{"formula": "Co₂PtGeSi₂", "sg": "P4/mmm, No. 123", "case": "at the lattice parameters of Co₂NiGeSi₂", "xc": "GGA-PBEsol", "density of states within about 0.2 eV of the Fermi energy [states/eV per atom]": 0.792}
{"formula": "manganic oxide (Mn₂O₃)", "sg": "R-3, No. 148", "case": "-3% biaxial strain in (0001), no Poisson relaxation", "measured": "unstrained Mn2O3 (Pbca): ordered moment 4.2 μB (for Mn, 2 K, neutron powder diffraction)", "xc": "HSE", "max. atomic spin moment ms [μ_B]": 4.665}
{"formula": "tungsten sulfide W₃S₂", "sg": "I4/mmm, No. 139", "case": "at the lattice parameters of Nb₃S₂", "xc": "HSE03+SOC", "calculated bandgap energy [eV]": 0.00}
{"formula": "Co5CuP", "sg": "P4/mmm", "xc": "GGA-PBEsol", "calculated bandgap energy [eV]": 0.00}
{"formula": "intermetallic CoNi₄Al₅", "sg": "P3m1, No. 156", "case": "P = 8 GPa", "xc": "EAM (force field)", "average volume per atom [Å³ per atom]": 12.0}
{"formula": "cesium yttrium sulfide CsY₅S₈", "sg": "C2/m, No. 12", "case": "-1.2% (001) biaxial strain", "xc": "LDA", "calculated bandgap energy [eV]": 1.94}
{"formula": "tin gallium fluoride SnGaF₅", "sg": "C2/c, No. 15", "xc": "r²SCAN", "energy at which optical absorption first reaches 10 per micrometre [eV]": 4.425, "reflectance (589 nm) [%]": 6.834, "index of refraction at 589 nm": 1.708, "589 nm extinction coefficient": 0.000, "index of refraction at 193 nm": 1.739, "193 nm extinction coefficient": 0.565}
{"formula": "BaHSeBr", "sg": "P63mc", "xc": "AM05", "formation energy from the elements [eV atom⁻¹]": -1.46}
{"formula": "Ca4Pd3PtZn2", "sg": "C2", "xc": "r²SCAN", "bulk modulus [GPa]": 73}
{"formula": "calcium cerium palladium arsenide CaCePd₂As₂", "sg": "Pnnm, No. 58", "xc": "GGA-PBEsol", "energy difference ΔE with respect to the P-3m1 ordered configuration [meV per atom]": 9.508}
{"formula": "Hf₁₂Te₃S", "sg": "P1, No. 1", "case": "+3.6% (001) biaxial strain", "xc": "CHGNet 0.3.0 (machine-learned potential)", "strain-induced change in total energy [meV per atom]": 22.13, "mean in-plane normal stress in the tension-positive convention [GPa]": 4.345}
{"formula": "intermetallic TaSn", "sg": "I4/mmm, No. 139", "case": "at the lattice parameters of VSn", "xc": "OFR2", "density of states within about 0.2 eV of the Fermi energy [states/eV per atom]": 0.796, "mean Fermi velocity ⟨vF⟩ [10⁵ m/s]": 3.849}
{"formula": "Ge₇S₂Se₂Te₃", "sg": "R-3m, No. 166", "xc": "r²SCAN", "remark": "doubtful: the gap is so narrow that the bands may be inverted", "average electron effective mass [m_e]": 0.14}
{"formula": "intermetallic Ba₂IrAuIn₄", "sg": "Amm2, No. 38", "xc": "BLYP", "density of states within about 0.2 eV of the Fermi energy [states/eV per atom]": 0.533}
{"formula": "C₄H₁₂Br₄FeAs", "sg": "F-43m, No. 216", "xc": "mBEEF", "directionally averaged hole effective mass (harmonic mean) [m_e]": 1.465, "max. atomic spin moment ms [μ_B]": 3.864}
{"formula": "indium monoantimonide (InSb)", "sg": "P6₃/mmc, No. 194", "case": "at the lattice parameters of InAs", "xc": "r²SCAN", "nearest-neighbor distance averaged over all atoms [Å]": 2.858, "mean distance between the antimony site and the 6 closest atoms [Å]": 2.858}
{"formula": "Cu2NiSn", "sg": "P4/mmm", "case": "-3% uniaxial strain along [110]", "xc": "r²SCAN", "remark": "without LO-TO splitting", "highest-frequency Γ mode without LO–TO splitting [cm⁻¹]": 250}
{"formula": "Ba₂Ag₂O₂Se", "sg": "Immm, No. 71", "xc": "r²SCAN", "theoretical density [g/cm3]": 6.548, "nearest-neighbor distance averaged over all atoms [Å]": 2.583, "cell parameter a [Å]": 4.041, "b [Å]": 5.197, "unit cell dimension c [Å]": 14.52, "mean distance between the oxygen site and the 2 closest atoms [Å]": 2.479}
{"formula": "mercury cadmium sulfide Hg₃Cd₂S₅", "sg": "R-3m, No. 166", "xc": "LDA", "remark": "doubtful", "density of states within about 0.2 eV of the Fermi energy [states/eV per atom]": 0.351}
{"formula": "intermetallic PdCuSn₄", "sg": "P4/mmm, No. 123", "case": "ε_[001] = +0.75%, uniaxial", "xc": "r²SCAN+SOC", "average volume per atom [Å³ per atom]": 22.4}
{"formula": "intermetallic La₂PtNi₃", "sg": "R-3m, No. 166", "xc": "MACE-MPA-0 (machine-learned potential)", "remark": "without LO-TO splitting", "highest-frequency Γ mode without LO–TO splitting [cm⁻¹]": 202}
{"formula": "cesium telluride Cs₂Te₃", "sg": "Cmc2₁, No. 36", "case": "ε_[100] = +1%, uniaxial", "xc": "LDA", "calculated bandgap energy [eV]": 0.48}
{"formula": "hexagonal beta-CuCNS", "measured": "CuCNS (rhombohedral beta-CuCNS, R3m): smallest direct gap 3.84 eV (film, UV-vis absorption)", "xc": "HSE", "calculated lowest direct band-gap energy E_dir [eV]": 3.555}
{"formula": "elemental nitrogen (N)", "sg": "C2/c, No. 15", "case": "P = 2 GPa", "xc": "r²SCAN+D3(BJ)", "average electron effective mass [m_e]": 1.44}